Calculated properties

antiferroelectric sodium cyanide by HSE06 => theoretical widest band gap in the vicinity of the Fermi level 6.877 eV, theoretical energy gap between occupied and unoccupied states 6.877 eV
MgNb$_4$O$_{10}$ in P1, Zr dopant on a Nb site (Zr$_\text{Nb}$) (site 4 of 4), 1 in 8 by HSE06 => theoretical widest band gap in the vicinity of the Fermi level 2.746 eV, theoretical energy gap between occupied and unoccupied states 0.000 eV
Ag2In2SiSe6 in Cc, neutral Se vacancy (site 4 of 6), 44-atom cell by DD-r²SCANH => theoretical widest band gap in the vicinity of the Fermi level 1.976 eV, theoretical energy gap between occupied and unoccupied states 1.976 eV; vs experiment: undoped Ag2In2SiSe6 (Cc): optical gap 1.68 eV (single crystal, 300 K, at fixed absorption level 300 cm-1, optical transmission)
CaYAuSeTe2 in Cmcm by LC-ωPBE => theoretical widest band gap in the vicinity of the Fermi level 5.693 eV, theoretical energy gap between occupied and unoccupied states 5.693 eV
Mg2CdHgSe4 in I-42m, As substituting for Se, 1 in 16 by PBEsol => theoretical widest band gap in the vicinity of the Fermi level 0.758 eV, theoretical energy gap between occupied and unoccupied states 0.000 eV
Ca$_4$IrO$_6$ in R-3c, Fe dopant on an Ir site (Fe$_\text{Ir}$), 1 in 4 by SOGGA11 (remark: doubtful) => theoretical widest band gap in the vicinity of the Fermi level 0.942 eV
Ag$_2$Al$_2$S$_3$Se in C2, Sb dopant on a S site (Sb$_\text{S}$) (site 1 of 2), 1 in 12 by HSE06 => theoretical widest band gap in the vicinity of the Fermi level 0.899 eV, theoretical energy gap between occupied and unoccupied states 0.529 eV, total magnetic moment per cell 1 μ_B, largest local magnetic moment (spin contribution) 0.412 μ_B
K3Ta2NbO9 in Cmmm, neutral O vacancy (site 2 of 4), 30-atom cell by HSE06 (remark: doubtful: the run may have ended in a false, metastable or unconverged electronic or spin state) => theoretical widest band gap in the vicinity of the Fermi level 3.037 eV, theoretical energy gap between occupied and unoccupied states 0.000 eV, total magnetic moment per cell 0.250 μ_B, largest local magnetic moment (spin contribution) 0.038 μ_B
ordered HfSe$_{1.5}$Te$_{0.5}$ in Cm, neutral Se-site vacancy (V$_\text{Se}$) (site 2 of 6), 36-atom cell by LDA => theoretical widest band gap in the vicinity of the Fermi level 0.238 eV, theoretical energy gap between occupied and unoccupied states 0.000 eV
SrTa$_4$O$_{11}$ in P6$_3$22, Ge dopant on an O site (Ge$_\text{O}$) (site 3 of 3), 1 in 22 by HSE06 => theoretical widest band gap in the vicinity of the Fermi level 2.940 eV, theoretical energy gap between occupied and unoccupied states 1.344 eV
Pb$_3$SnS$_4$ in Amm2, Br dopant on a S site (Br$_\text{S}$) (next to 3 Pb and 2 Sn), 1 in 12 by r²SCAN+rVV10 => theoretical widest band gap in the vicinity of the Fermi level 0.994 eV, theoretical energy gap between occupied and unoccupied states 0.000 eV
HgZn5Se6 in P1, neutral Hg-on-Zn antisite (site 1 of 5), 24-atom cell by RS-DDH+SOC => theoretical widest band gap in the vicinity of the Fermi level 1.384 eV, theoretical energy gap between occupied and unoccupied states 1.384 eV
Cs2K2HgAs2 in R-3m, neutral Hg vacancy, 28-atom cell by HLE17 (remark: doubtful) => theoretical widest band gap in the vicinity of the Fermi level 0.687 eV
NaRhSe2 in R3m by PBEsol => theoretical widest band gap in the vicinity of the Fermi level 0.421 eV, theoretical energy gap between occupied and unoccupied states 0.421 eV
MgHN in Ama2, O substituting for N, 1 in 16 by r²SCAN+D3(BJ) => theoretical widest band gap in the vicinity of the Fermi level 2.843 eV, theoretical energy gap between occupied and unoccupied states 0.000 eV
AlBAs$_2$ in P-4m2 by vdW-DF3-opt2 => theoretical widest band gap in the vicinity of the Fermi level 0.617 eV, theoretical energy gap between occupied and unoccupied states 0.617 eV
β-CuCNS in P6$_3$mc, Te dopant on a S site (Te$_\text{S}$), 1 in 8 by DD-RSH-CAM => theoretical widest band gap in the vicinity of the Fermi level 4.010 eV, theoretical energy gap between occupied and unoccupied states 4.010 eV; vs experiment: undoped CuCNS (P63mc): band gap 3.6 eV
TlSnBr$_3$ in R3c, Cs dopant on a Tl site (Cs$_\text{Tl}$), 1 in 6 by LDA => theoretical widest band gap in the vicinity of the Fermi level 1.248 eV, theoretical energy gap between occupied and unoccupied states 1.248 eV
BaTiO3 in Amm2, Cd substituting for Ti, 1 in 8 by SCAN+rVV10 (remark: doubtful: the moment doesn't fit the electron count, so bands are partly filled on this k-mesh) => theoretical widest band gap in the vicinity of the Fermi level 2.463 eV, theoretical energy gap between occupied and unoccupied states 0.000 eV; vs experiment: BaTiO3 (P4mm): band gap 3.3 eV (n-type)
pyrite-type SiN$_2$, Ga dopant on a N site (Ga$_\text{N}$), 1 in 32 by HSE06 => theoretical widest band gap in the vicinity of the Fermi level 2.473 eV, theoretical energy gap between occupied and unoccupied states 1.602 eV, total magnetic moment per cell 2 μ_B, largest local magnetic moment (spin contribution) 0.158 μ_B
scheelite-type CaMoO4 in I41/a by HSE06 => theoretical widest band gap in the vicinity of the Fermi level 5.065 eV, theoretical energy gap between occupied and unoccupied states 5.065 eV; vs experiment: band gap 4.5 eV (tetragonal scheelite, single crystal, optical absorption)
Fr$_2$AsCl$_5$ in I4mm by HSE06 => theoretical widest band gap in the vicinity of the Fermi level 4.232 eV, theoretical energy gap between occupied and unoccupied states 4.232 eV
RhSbS$_3$, Ir dopant on a Rh site (Ir$_\text{Rh}$) in a sheet, 1 in 8 by PBEsol => theoretical widest band gap in the vicinity of the Fermi level 0.253 eV, theoretical energy gap between occupied and unoccupied states 0.253 eV
Ga$_3$P$_2$As in P3m1, Si dopant on a Ga site (Si$_\text{Ga}$) (site 4 of 6), 1 in 18 by HSE06 => theoretical widest band gap in the vicinity of the Fermi level 1.516 eV, theoretical energy gap between occupied and unoccupied states 0.000 eV